Q: What does PBEsol give for barium disilicide (space group P6/mmm)?
A: The mean density of states in a window of roughly ±0.4 eV centred on EF is 0.518 states/eV per atom, the G_VRH is 28.78 GPa, the modulus of elasticity (Hill average) is 73.76 GPa, the elastic stiffness constant C11 is 84.33 GPa, the elastic stiffness constant C12 is 53.91 GPa and the elastic stiffness constant C13 is 32.94 GPa.

Task: estimate the MACE-MPA-0 (machine-learned potential) result for Mg2PtCu3 (space group R-3m).
Answer: B0 106 GPa

Q: What does PBEsol give for La2ZrTiSiGe (space group P2221) (1 + 1 superlattice)?
A: The mean density of states in a window of roughly ±0.4 eV centred on EF is 1.210 states/eV per atom.

Task: estimate the HSE12s result for alpha-lead(II) oxide (space group P4/nmm).
Answer: theoretical band-gap energy 1.92 eV
In the lab, it shows a band gap of 1.9 eV (tetragonal, indirect).

Q: What does PBEsol give for CuNaClI (space group P3m1) (remark: doubtful)?
A: The hole effective mass mh* harmonically averaged over directions is 0.576 m_0.

Task: estimate the PET-OMat-S (machine-learned potential) result for VC (space group P63/mmc).
Answer: mean atomic volume 9.2 A^3/atom
In the lab, VC (Fm-3m) shows a volume of 9.14 Å³/atom (diffraction).

Q: What does MVS give for PdCuHf2 (space group P4mm) (superlattice with 1/1 periodicity)?
A: The theoretical band-gap energy is 0.00 eV.

Q: What does TM give for Ce2O3 (space group P-3m1)?
A: The magnetization M is 0.40 μB/atom.